Calculated properties

MgSnF₆ (Fm3̄m), on the lattice of MgTiF6
functional: r2SCAN
mean distance from the Sn site to its 6 nearest neighbours: 1.941 Å

BaSrMn₄O₈ (P3̄1m)
functional: BEEF-vdW
density of states within about 0.4 eV of the Fermi level: 0.376 states/eV per atom
spin polarisation near the Fermi level: 97.94 %
largest spin moment on one atom: 3.577 μB

Zr₄NbC₃N₂ (R3̄m)
functional: r2SCAN
energy of formation: -1.42 eV/atom

Cs₅AuO₂Se (P4/mmm)
functional: LAK
median energy of the optical transitions: 6.222 eV

IrPdNi4Ge4Si2 (I4mm), +1.6% biaxial strain in the (100) plane
functional: r2SCAN+rVV10+SOC
density of states within about 0.4 eV of the Fermi level: 0.462 states/eV per atom

HfMnC (P6̄2m)
functional: PBEsol
density of states within about 0.2 eV of the Fermi level: 0.513 states/eV per atom

Ba₂HfGeO₆ (P4/mmm)
functional: r2SCAN
remark: doubtful
mean electron mass: 0.41 m_e

Rb2KNaCu2Sb2 (Pm), on the lattice of Rb2KNaCu2As2
functional: HSE06
calculated band gap: 1.64 eV

V₅Ge (P6̄2m), on the lattice of Ti5Ge
functional: r2SCAN
mean distance to the nearest neighbour: 2.829 Å
mean distance from the V site to its 12 nearest neighbours: 2.857 Å

BaSrTl2I6 (R3)
functional: PET-MAD-S 1.6+D3(BJ) (machine-learned potential)
elastic constant C44: 4.34 GPa
Poisson's ratio (Hill average): 0.416
longitudinal speed of sound in a polycrystal: 1.975 km/s
transverse speed of sound in a polycrystal: 0.748 km/s
elastic Debye temperature: 69.07 K

MnFe₈Pt₂Pd (Amm2)
functional: r2SCAN
remark: not the ground state
net moment: 2.41 μB/atom

Rh₂Pt₅ (C2/m), +2% uniaxial strain along [100]
functional: PBEsol
volume: 14.7 Å³/atom

C₆H₁₂N₂S₄ (P1̄), at 4 GPa
functional: r2SCAN+D3(BJ)
lowest optical phonon at the zone centre (negative if imaginary): 95.82 cm⁻¹

Mg₃Sn₂S₂Te₃ (R3m)
functional: HSE06
density: 4.992 g/cm³
mean distance to the nearest neighbour: 2.853 Å
lattice constant a: 4.117 Å
lattice constant c: 51.48 Å
mean distance from the Mg site to its 6 nearest neighbours: 2.845 Å

SnBr₂ (Pnma), +1.5% uniaxial strain along [001]
functional: rev-vdW-DF2
calculated smallest direct gap: 2.371 eV
experiment: unstrained SnBr2 (Pnma): band gap 3.4 eV (powder, 300 K, diffuse reflectance)

C₈H₁₈N₂O₄ (C2/m)
functional: rVV10
remark: without LO-TO splitting
top optical phonon: 3046 cm-1

RuIr (P3̄m1), -3% biaxial strain in the (0001) plane, other dimensions held
functional: rev-vdW-DF2
mean Fermi velocity: 5.483 10⁵ m/s

HfVCoSi₂ (I4̄m2)
functional: MACE-MPA-0 (machine-learned potential)
lowest optical phonon at the zone centre (negative if imaginary): -74.42 cm⁻¹

V₂IrRh (Cmmm), +3.6% shear strain between [100] and [001]
functional: HISS
calculated band gap: 0.00 eV

MgSc2SiO6 (R-3)
functional: HSE06
calculated smallest direct gap: 6.673 eV
shear modulus (Hill average): 100.3 GPa
Young's modulus (Hill average): 248.4 GPa
elastic constant C11: 355.3 GPa
elastic constant C12: 132.0 GPa
elastic constant C13: 51.48 GPa

V₂CoMg (F4̄3m)
functional: r2SCAN
density of states within about 0.2 eV of the Fermi level: 0.213 states/eV per atom
mean Fermi velocity: 2.000 10⁵ m/s
spin polarisation near the Fermi level: -17.61 %
largest spin moment on one atom: 2.175 μB

Hf₅TaSiC₃ (P3m1)
functional: r2SCAN-L
density of states within about 0.2 eV of the Fermi level: 0.455 states/eV per atom

Ba₂MgF₆ (I4/mmm)
functional: v2-sregTM
calculated smallest direct gap: 7.039 eV

Mg₂Au₂Ga (Immm), +3% biaxial strain in the (010) plane
functional: r2SCAN
volume: 19.4 Å³/atom